Benchmark for Li4GeO4 (Cmcm)

Volume. Calculations give 9.5 Å³/atom with r2SCAN, 9.809 Å³/atom with rigid-ion Morse (force field), 9.304 Å³/atom with LDA, 9.59 Å³/atom with the RPA on the volume (on PBEsol's orbitals), 9.422 Å³/atom with mBEEF, 9.51 Å³/atom with HSE06, 9.41 Å³/atom with r2SCAN+rVV10, 9.742 Å³/atom with LAK, 10.12 Å³/atom with MACE-MPA-0 (machine-learned potential), 9.562 Å³/atom with SevenNet-0+D3(BJ) (machine-learned potential), 9.576 Å³/atom with PBEsol, 9.866 Å³/atom with PBE and 10.5 Å³/atom with vdW-DF. Measurements give 9.60 Å³/atom (diffraction).

Highest zone-center phonon (calculated without LO-TO splitting). Calculations give 764 cm⁻¹ with r2SCAN. In the lab it is 763 cm⁻¹ (powder, Raman at room temperature) and 762.1 cm⁻¹ (powder, Raman at room temperature).

Static dielectric constant. Calculations give 6.81 with r2SCAN, 7.12 with PBEsol and 7.397 with PBE. Measurements give 6.99 (powder, Hakki-Coleman microwave resonator).